Calculated properties

LDA gives a slab cut parallel to the (11$\bar{2}$0) plane of ordered Cd$_{0.5}$Hg$_{0.5}$S (approximately 8 Å thick, {110} in cubic notation, with selenium replacing the outermost sulfur) an electron affinity of 4.81 eV.
HSE06@PBE gives a two-dimensional (2D) nanosheet of monoclinic Ag1 Br4 Ga1 (C2/m) (1L) a calculated minimum direct band gap of 2.617 eV.
PBEsol gives orthorhombic As1 Cl1 K2 Na2 (Pmn2$_1$) an elastic Debye temperature θ$_D$ of 186.3 K.
PBE predicts that trigonal Co2 Ni1 Si6 (P$\bar{3}$m1) has an atomic volume of 12.9 A^3/atom.
PBE gives the neutral O interstitial in orthorhombic Hf1 Mg14 Sn1 (Amm2) (supercell of 32 atoms) a max. displacement of host atoms of 0.099 Å.
PBE gives rhombohedral Ba1 Pb3(0001) (R$\bar{3}$m) (14.2 Å thick film) a N(E) within ~0.2 eV of E$_F$ of 0.444 states/eV per atom.
In experiments on Ni0.5Pt0.5 (alloy, Fm-3m), the ordered moment is 0.28 μB (for Ni, magnetic diffuse neutron scattering). r²SCAN gives monoclinic Ni1 Pt1 (C2/m) a N(E) within ~0.2 eV of E$_F$ of 1.036 states/eV per atom, a spin polarization near E$_F$ of -69.86 % and a maximum site-projected spin moment of 0.981 μ_B.
r2SCAN+rVV10 predicts that a neutral Se-site vacancy (site 3 of 3) in triclinic ordered Sb$_2$S$_{0.5}$Se$_{1.5}$Te (P1) (30-atom supercell, elemental reference states) (remark: doubtful: it includes the strain energy of another functional's geometry) has an E$_{form}$ of 1.55 eV.
Experimentally, N3 Na1 Si2 (Cmc21) has a volume of 10.59 Å³/atom (293 K, diffraction). r2SCAN+D3(BJ) predicts that orthorhombic N3 Na1 Si2 (Cmc2$_1$) has an atomic volume of 10.4 A^3/atom.
PW91 predicts that monoclinic ordered In$_{0.5}$Ga$_{0.5}$P$_{0.25}$As$_{0.75}$(010) (Cm) (10.3 Å thick film) has an electron affinity of 4.02 eV.
Experimentally, Al1 Ge1 La1 (I41md) has a volume of 23.23 Å³/atom (diffraction). MACE-MPA-0 (machine-learned potential) predicts that tetragonal Al1 Ge1 La1 (I4$_1$md) has an atomic volume of 23.6 A^3/atom.
PBEsol gives a neutral S-site vacancy (site 2 of 3) in trigonal ordered ZnS$_{0.5}$Se$_{0.5}$ (P3m1) (supercell of 36 atoms) an average outward displacement of the defect's nearest neighbors of -0.115 Å and a max. displacement of host atoms of 0.654 Å.
PBE predicts that cubic C1 Ta2(001) (Fd$\bar{3}$m) (6.6 Å thick film) has a surface formation energy of 2.32 J m-2.
HSE06+D3(BJ) gives Ag-site Zn in rhombohedral ordered AgCl$_{0.5}$Br$_{0.5}$ (R$\bar{3}$m) (-1.5% (0001) biaxial strain ({111} of the parent cubic lattice), 25% Zn-doped) (remark: doubtful) a total magnetic moment per cell of 0.497 μ_B and a maximum site-projected spin moment of 0.197 μ_B.
PBE+D3(BJ) predicts that a neutral Se-on-S antisite in TaMoS2Se2 (P-6m2) (24-atom cell) has an average outward displacement of the defect's nearest neighbors of 0.054 Å and a max. displacement of host atoms of 0.056 Å.
In experiments on Cu2 S3 Sn1 (Cc), the volume is 20.11 Å³/atom (diffraction). PET-MAD-S 1.6 (machine-learned potential) gives monoclinic Cu2 S3 Sn1 (Cc) an atomic volume of 20.0 A^3/atom.
r²SCAN gives B3 AlP(110) (7.7 Å thick film) (remark: doubtful: it includes the strain energy of another functional's geometry) a surface formation energy of 1.03 J m-2.
HSE06@PBE gives a two-dimensional (2D) nanosheet of monoclinic Ga1 In5 Se4 Te2 (Cm) (2-layer) (remark: doubtful) an electron affinity of 4.49 eV.
PBE0 gives In-site Pb in 2H delafossite CuInO$_2$ (substituted fraction x = 1/8) a calculated largest E$_g$ near the Fermi energy of 0.657 eV and a calculated HOMO-LUMO energy gap ΔE$_{HL}$ of 0.000 eV.
PBE predicts that hexagonal Au1 Sn1 Y1(10$\bar{1}$0) (P6$_3$mc) (16.3 Å thick film) has a surface formation energy of 1.22 J m-2.
PBE predicts that orthorhombic Co1 Nb1 Ru1 Ti1 (Imma) (remark: doubtful: it includes the strain energy of another functional's geometry) has an energy of mixing ΔE$_{mix}$ (reference states: TiNbRu$_2$ and TiNbCo$_2$, both in space group P4/mmm) of -1.008 meV/atom.
rev-vdW-DF2 predicts that a two-dimensional (2D) nanosheet of orthorhombic B1 P1 (Fmm2) (5-layer) has an electron affinity of 4.70 eV.
PBE predicts that orthorhombic Ge2 Hf3 O16 Si1 Sn2 (Pmm2) (remark: doubtful: it includes the strain energy of another functional's geometry) has a ΔE$_f$ of -2.28 eV/atom.
Measurements on Hf1 O2 (monoclinic, P21/c) find a band gap of 5.7 eV. HSE06@PBE predicts that tetragonal Hf1 O2 (P4$_2$/nmc) has a calculated bandgap of 6.48 eV.
PBE+D3(BJ) predicts that HgIn2S4 (Fd-3m) has an average electron effective mass of 0.07 m0.
PBE predicts that hexagonal Nb1 Re1 Si1(10$\bar{1}$0) (P$\bar{6}$2m) (17.7 Å thick film) has a N(E) within ~0.2 eV of E$_F$ of 0.563 states/eV per atom.
MACE-MPA-0 (machine-learned potential) predicts that trigonal Ag1 Cu1 In1 Sn1(11$\bar{2}$0) (P3m1) (8.5 Å thick film) has a surface formation energy of 0.40 J m-2.
PBE gives a neutral H-site vacancy (site 1 of 2) in monoclinic H2 Li1 N1 (C2) (supercell of 32 atoms) an average outward displacement of the defect's nearest neighbors of 0.051 Å and a max. displacement of host atoms of 0.446 Å.
PBE gives a neutral Ga-on-As antisite (site 1 of 2) in tetragonal ordered GaP$_{0.25}$As$_{0.75}$ (I$\bar{4}$2m) (32-atom supercell, elemental reference states) an E$_{form}$ of 1.79 eV.
PBE gives Cu substituting for Pt (6-fold site) in KPt2Se3 (R-3m) (1 in 8) (remark: doubtful) an energy of substitution of 1.54 eV.
PBEsol+D3(BJ) gives a two-dimensional (2D) nanosheet of rhombohedral Bi1 Sb1 Se3 (R3m) (3-layer) (remark: doubtful) an electron affinity of 5.12 eV.
LDA gives a two-dimensional (2D) nanosheet of monoclinic Ga1 In1 N1 Sb1 (Cm) (1L) (remark: doubtful) a work function Φ of 4.61 eV.